DFT results

Q: What does DFT (r2SCAN) give for As1 Mg1 Na1 O4 in I$\bar{4}$, No. 82?
A: The volume is 15 Å3/atom.

Q: What does HSE06+D3 give for 1T-platinum(IV) sulfide?
A: The volume is 18 Å3/atom.
Measurements on PtS2 (P-3m1) find a volume of 18.26 Å³/atom (diffraction).

Q: What does PET-OMAD-S (machine-learned potential) give for Ca1 F4 Hg1 in P4/mmm, No. 123?
A: The volume is 14 Å3/atom.

Q: What does SevenNet-0 (machine-learned potential) give for O3 P1 Sc1 in R3m, No. 160?
A: The volume is 14 Å3/atom.

Q: What does HSEsol give for Cd1 Na1 P1 in F$\bar{4}$3m, No. 216?
A: The volume is 21 Å3/atom.

Task: estimate the DFT-PBEsol result for ordered PtS$_{0.5}$Se$_{0.5}$ in P$\bar{4}$m2, No. 115.
Answer: volume 20 Å3/atom

Task: estimate the DFT-PBEsol result for double perovskite tricalcium tungstate (+2.4% biaxial strain in the (100) plane).
Answer: volume 13 Å3/atom
In experiments on unstrained Ca3WO6 (P21/c), the volume is 12.91 Å³/atom (diffraction).

Task: estimate the DFT (r2SCAN) result for Ge3 Ni2 Pd1 Ti3 in Amm2, No. 38.
Answer: volume 14 Å3/atom

Q: What does DFT (r2SCAN) give for wurtzite BAs in P63mc (at 4 GPa)?
A: The volume is 13 Å3/atom.
In experiments on BAs (F-43m) at ambient pressure, the volume is 13.63 Å³/atom (diffraction).

Q: What does PBE0 give for As5 B1 Ga4 in R3m, No. 160 (+0.5% uniaxial strain along [11-20])?
A: The volume is 21 Å3/atom.

Task: estimate the DFT-PBEsol result for Ag3 Ca1 In1 Sr1 in Cm, No. 8.
Answer: volume 24 Å3/atom

Task: estimate the DFT (LDA) result for Mg1 Na1 Sb1 in P4/nmm, No. 129.
Answer: volume 26 Å3/atom
When it is measured, the volume is 27.57 Å³/atom (diffraction).

Task: estimate the SevenNet-0 (machine-learned potential) result for ordered Ta$_{0.25}$Nb$_{0.75}$CoSi in P$\bar{4}$3m, No. 215.
Answer: volume 15 Å3/atom

Task: estimate the PET-MAD-S 1.6 (machine-learned potential) result for ordered PbZnSe$_{0.5}$S$_{0.5}$Te in Pm, No. 6.
Answer: volume 29 Å3/atom

Task: estimate the DFT (LDA) result for anhydrite II (calcium sulphate).
Answer: volume 12 Å3/atom
Experimentally, it has a volume of 12.71 Å³/atom (diffraction).

Task: estimate the MACE-MPA-0 (machine-learned potential) result for C4 Si1 Ta1 Zr2 in P3m1, No. 156.
Answer: volume 14 Å3/atom

Q: What does WC give for Lu2 S2 Se1 in Immm, No. 71?
A: The volume is 25 Å3/atom.

Task: estimate the DFT (LDA) result for Ca2 O5 Zn3 in R3m, No. 160.
Answer: volume 13 Å3/atom

Q: What does vdW-DF2 give for palladium ditelluride in P$\bar{3}$m1, No. 164?
A: The volume is 30 Å3/atom.
Measurements on it find a volume of 23.90 Å³/atom (113 K, diffraction).

Task: estimate the HISS result for Ag1 Al4 in R$\bar{3}$m, No. 166.
Answer: volume 16 Å3/atom

Q: What does MACE-MPA-0 (machine-learned potential) give for In2 O6 Sn1 Zn1 in R3, No. 146?
A: The volume is 13 Å3/atom.

Q: What does DFT-PBEsol give for B2 Co3 La1 in P6/mmm, No. 191?
A: The volume is 11 Å3/atom.

Q: What does hybrid DFT (HSE06) give for Al3 Co2 Ni1 in C2/m, No. 12 (-3% biaxial strain in the (001) plane)?
A: The volume is 11 Å3/atom.

Q: What does vdW-DF-cx give for VRu2Si in Fm-3m (at 10 GPa) (remark: not the ground state)?
A: The volume is 12 Å3/atom.